First-principles data

Calculations on La$_2$SiO$_4$Se in Pbcm with HSE06 yield a calculated smallest valence-to-conduction band separation at the same k-point of 3.83 eV and a calculated energy gap including spin-orbit interaction of 3.73 eV.

With r2SCAN+U+rVV10, we obtain for K$_2$PbVCl$_6$ in P$\bar{1}$ a calculated smallest valence-to-conduction band separation at the same k-point of 2.83 eV and a calculated energy gap including spin-orbit interaction of 2.09 eV.

With HSE06, we obtain for Sr$_3$PbH$_2$ in Cmcm a calculated smallest valence-to-conduction band separation at the same k-point of 0.50 eV, a calculated energy gap including spin-orbit interaction of 0.27 eV and a calculated smallest direct gap including spin–orbit coupling (SOC) of 0.27 eV.

Calculations on RuO$_2$ (ruthenium dioxide) in Pbcn with HSE06 yield a calculated smallest valence-to-conduction band separation at the same k-point of 0.90 eV.

Calculations on Fr2Te in Fm-3m with HSE06 yield a calculated smallest valence-to-conduction band separation at the same k-point of 2.66 eV, a calculated energy gap including spin-orbit interaction of 2.01 eV and a calculated smallest direct gap including spin–orbit coupling (SOC) of 2.43 eV.

Calculations on cubic cesium titanium iodide with r2SCAN+rVV10 yield a calculated smallest valence-to-conduction band separation at the same k-point of 1.05 eV and a calculated energy gap including spin-orbit interaction of 0.88 eV. As measured, it has an optical gap of 1.02 eV (powder, indirect optical onset).

With HSE06, we obtain for KTi₂H₂F₁₁ in #2 a calculated smallest valence-to-conduction band separation at the same k-point of 6.83 eV and a calculated energy gap including spin-orbit interaction of 6.83 eV.

Calculations on Nd$_4$Ni$_3$O$_8$ in I4/mmm with HSE06 (remark: 4f levels left out) yield a calculated smallest valence-to-conduction band separation at the same k-point of 1.84 eV.

Calculations on CeCl₂F₂ in #65 with HSE06 yield a calculated smallest valence-to-conduction band separation at the same k-point of 2.27 eV, a calculated energy gap including spin-orbit interaction of 2.04 eV and a calculated smallest direct gap including spin–orbit coupling (SOC) of 2.20 eV.

With r2SCAN+rVV10, we obtain for Ag2TeS3 in Cmc21 a calculated smallest valence-to-conduction band separation at the same k-point of 1.82 eV and a calculated energy gap including spin-orbit interaction of 1.57 eV.

With HSE06, we obtain for CaLa$_2$O$_4$ in Pnma a calculated smallest valence-to-conduction band separation at the same k-point of 4.74 eV and a calculated energy gap including spin-orbit interaction of 4.50 eV.

With HSE06, we obtain for RbPdUS$_3$ in Cmcm a calculated smallest valence-to-conduction band separation at the same k-point of 1.28 eV.

With HSE06, we obtain for CaY$_2$ZrO$_6$ in R3 a calculated smallest valence-to-conduction band separation at the same k-point of 6.36 eV and a calculated energy gap including spin-orbit interaction of 6.23 eV.

Calculations on K$_2$YPuO$_6$ in Fm$\bar{3}$m with HSE06 yield a calculated smallest valence-to-conduction band separation at the same k-point of 3.19 eV.

With HSE06, we obtain for Ba$_2$LaWO$_6$ in P2$_1$/c a calculated smallest valence-to-conduction band separation at the same k-point of 1.04 eV.

Calculations on Sr$_3$MnN$_3$ in Cmcm with HSE06 yield a calculated smallest valence-to-conduction band separation at the same k-point of 1.72 eV.

With HSE06, we obtain for KCu$_3$S$_2$ in C2/m a calculated smallest valence-to-conduction band separation at the same k-point of 1.62 eV and a calculated energy gap including spin-orbit interaction of 1.53 eV. In experiments on it, the band gap is 1.46 eV (powder, UV-vis absorption).

With HSE06, we obtain for BaCaMoF$_7$ in P2$_1$/c a calculated smallest valence-to-conduction band separation at the same k-point of 4.93 eV.

With HSE06, we obtain for (H$_3$O)Cl in R3m a calculated smallest valence-to-conduction band separation at the same k-point of 6.82 eV and a calculated energy gap including spin-orbit interaction of 6.81 eV.

With HSE06, we obtain for C$_{13}$H$_9$CdN$_5$S$_5$ in P$\bar{1}$ a calculated smallest valence-to-conduction band separation at the same k-point of 3.26 eV and a calculated energy gap including spin-orbit interaction of 3.25 eV.

Calculations on Tl$_3$Mn$_2$GeCl$_9$ in P$\bar{3}$m1 with HSE06 yield a calculated smallest valence-to-conduction band separation at the same k-point of 3.86 eV and a calculated energy gap including spin-orbit interaction of 3.37 eV.

Calculations on Tl2(C2H2O4)(C2O4) in P21/c with HSE06 yield a calculated smallest valence-to-conduction band separation at the same k-point of 4.30 eV, a calculated energy gap including spin-orbit interaction of 4.08 eV and a calculated smallest direct gap including spin–orbit coupling (SOC) of 4.28 eV.

With HSE06, we obtain for LaH(CN$_2$) in P2$_1$/m a calculated smallest valence-to-conduction band separation at the same k-point of 4.24 eV and a calculated energy gap including spin-orbit interaction of 4.13 eV.

With HSE06, we obtain for Na4Au2SbAs in Amm2 a calculated smallest valence-to-conduction band separation at the same k-point of 0.75 eV, a calculated energy gap including spin-orbit interaction of 0.62 eV and a calculated smallest direct gap including spin–orbit coupling (SOC) of 0.65 eV.

Calculations on BaLaAuSe$_2$S in Cmcm with HSE06 yield a calculated smallest valence-to-conduction band separation at the same k-point of 2.30 eV, a calculated energy gap including spin-orbit interaction of 2.07 eV and a calculated smallest direct gap including spin–orbit coupling (SOC) of 2.24 eV.

With HSE06, we obtain for Rb3PbMg2Cl9 in P-3m1 a calculated smallest valence-to-conduction band separation at the same k-point of 5.34 eV, a calculated energy gap including spin-orbit interaction of 4.30 eV and a calculated smallest direct gap including spin–orbit coupling (SOC) of 4.71 eV.

With HSE06, we obtain for Ba$_3$MgMo$_2$O$_9$ in C2 a calculated smallest valence-to-conduction band separation at the same k-point of 1.24 eV.

Calculations on Ho$_3$NTe$_3$ in P2$_1$/c with HSE06 (remark: 4f levels left out) yield a calculated smallest valence-to-conduction band separation at the same k-point of 1.78 eV, a calculated energy gap including spin-orbit interaction of 1.55 eV and a calculated smallest direct gap including spin–orbit coupling (SOC) of 1.60 eV.

Calculations on Rb$_2$LaSmO$_4$ in P2/m with HSE06 (remark: 4f levels left out) yield a calculated smallest valence-to-conduction band separation at the same k-point of 4.68 eV.

With HSE06, we obtain for Ca$_2$SbF in Cmce a calculated smallest valence-to-conduction band separation at the same k-point of 1.67 eV, a calculated energy gap including spin-orbit interaction of 1.58 eV and a calculated smallest direct gap including spin–orbit coupling (SOC) of 1.64 eV.

Calculations on matlockite-type barium fluorobromide with GW (G0W0 from r2SCAN) yield a calculated smallest valence-to-conduction band separation at the same k-point of 7.72 eV, a quasi-particle pole strength at the valence band top of 0.82, a QP renormalization factor Z$_{CBM}$ of 0.86, a calculated energy gap including spin-orbit interaction of 7.54 eV and a calculated smallest direct gap including spin–orbit coupling (SOC) of 7.54 eV. In the lab, it shows a band gap of 8.3 eV (excitation spectrum threshold).

With HSE06, we obtain for Ca$_6$PdO$_8$ in Fm$\bar{3}$m a calculated smallest valence-to-conduction band separation at the same k-point of 3.27 eV and a calculated energy gap including spin-orbit interaction of 3.22 eV.